First-principles data

Calculations on PbGe₂C [P3m1, no. 156] (pressurized to 2 GPa) with rev-vdW-DF2 yield a unit-cell edge length a of 3.227 Å, a lattice constant c of 8.464 Å, a crystal density of 7.928 g cm⁻³, an average distance from each atom to its closest neighbor of 2.233 Å, a minimum first-shell distance around C of 1.950 Å and a d_max from C to its first coordination shell of 1.950 Å.
With PBE, we obtain for Ga5AlAs6 [P3m1] (+1.6% uniaxial strain along [1-100]) (remark: doubtful: the gap is so narrow that the bands may be inverted) a hole effective mass (harmonic mean over directions) of 0.045 m₀.
Calculations on CdNa₆I₈ [Fm3̄m, no. 225] with r²SCAN+D3(BJ) yield a Hill shear modulus of 9.96 GPa, a Young's modulus (Voigt–Reuss–Hill average) of 24.87 GPa, a C11 of 34.77 GPa, a C12 of 7.35 GPa and a C44 of 8.02 GPa.
With r²SCAN, we obtain for ZrSi₅N₈ [R3̄m, no. 166] a conduction-band effective mass of 0.50 m₀.
Calculations on CuAl2-type NiTa₂ with r²SCAN+rVV10 yield a DOS within ~0.2 eV of E_F of 0.888 states/eV per atom.
With SevenNet-0 (machine-learned potential), we obtain for Mn₂PI [Cm, no. 8] (uniaxial strain ∥ [100]: -2%) (remark: doubtful) an atomic volume of 21.1 Å³/atom.
Calculations on rutile SnO2 [P42/mnm] (+1% biaxial strain in the (110) plane) with r²SCAN yield a unit-cell edge length a of 4.775 Å, a lattice constant c of 3.233 Å, a crystal density of 6.792 g cm⁻³, an average distance from each atom to its closest neighbor of 2.067 Å, a minimum first-shell distance around Sn of 2.056 Å and a d_max from Sn to its first coordination shell of 2.085 Å. In experiments on unstrained SnO2 (cassiterite, P42/mnm), the density is 7.02 g/cm³ (specific gravity). In experiments on unstrained SnO2 (tetragonal, P42/mnm), a = 4.737, c = 3.186 Å.
With PBEsol, we obtain for AlIn₂N₃ [Cmc2₁, no. 36] a unit-cell edge length a of 3.362 Å, a unit cell dimension b of 17.63 Å, a lattice constant c of 5.492 Å, a crystal density of 6.093 g cm⁻³, an average distance from each atom to its closest neighbor of 1.979 Å and a minimum first-shell distance around In of 2.129 Å.
Calculations on Au₂KBN₂ [I4/mmm, no. 139] with PBEsol yield an atomic volume of 15.0 Å³/atom.
With r²SCAN, we obtain for Ba2Mn2Bi2O [P63/mmc] (remark: not the ground state) a calculated VBM–CBM gap of 0.00 eV.
With PBEsol, we obtain for NiPdSi [F-43m] a DOS within ~0.2 eV of E_F of 0.636 states/eV per atom and a mean Fermi velocity ⟨v_F⟩ of 4.860 10⁵ m/s.
With PBE, we obtain for Al₃PN₂ [Cmc2₁, no. 36] (uniaxial strain ∥ [001]: -4.5%) (remark: doubtful) a hole effective mass (harmonic mean over directions) of 1.001 m₀.
Calculations on In2Ga5AlN8 [P3m1] (+1.6% biaxial strain in the (0001) plane) with PBE yield an atomic volume of 13.0 Å³/atom.
With PET-OMAD-S (machine-learned potential), we obtain for CaHgGeSb2 [P-6m2] (-1.6% biaxial strain in the (0001) plane) (remark: doubtful: it relaxed to a cell whose proportions differ from the given one's by over 8%) an energy relative to the unstrained structure of 3.825 meV per atom and an average of the two in-plane principal stresses (tension taken as positive) of -0.884 GPa.
With PBE, we obtain for cubic Sn₃Y an atomic volume of 26.4 Å³/atom.
With PBE, we obtain for ε-FeSi [P213] (remark: without LO-TO splitting) a highest phonon wavenumber at q = 0 (without LO–TO splitting) of 466 1/cm. Experiment gives it a highest zone-centre phonon of 454 cm⁻¹ (cubic B20, single crystal, 4 K, far-infrared reflectivity).
Calculations on SnS₂ (tin disulfide) [Fd3̄m, no. 227] with PBE yield a conduction-band effective mass of 0.41 m₀.
Calculations on NiCo₅Fe₆ [Pmmm, no. 47] (shear strain of +4.5% between the [010] and [100] directions) with PBEsol yield a total magnetic moment per atom of 2.14 μ_B/atom.
Calculations on SnMoW₂S₈ [P6̄m2, no. 187] with optB88-vdW yield a DOS within ~0.4 eV of E_F of 0.089 states/eV per atom.
Calculations on ReMo₃S₈ [P6̄m2, no. 187] with PBE+D3(BJ) (remark: doubtful) yield a maximum local spin moment of 0.178 Bohr magnetons.
With PBEsol, we obtain for TaPbTe₃ [P6₃/mmc, no. 194] an atomic volume of 28.9 Å³/atom.
With PBE, we obtain for TaAgS₃ [R3c, no. 161] an incompressibility of 68 GPa.
With PBEsol, we obtain for Ag₆YZr [R3̄m, no. 166] an atomic volume of 18.6 Å³/atom.
With PBEsol, we obtain for a freestanding sheet of Ga₂Se₂Te a DOS within ~0.2 eV of E_F of 0.263 states/eV per atom.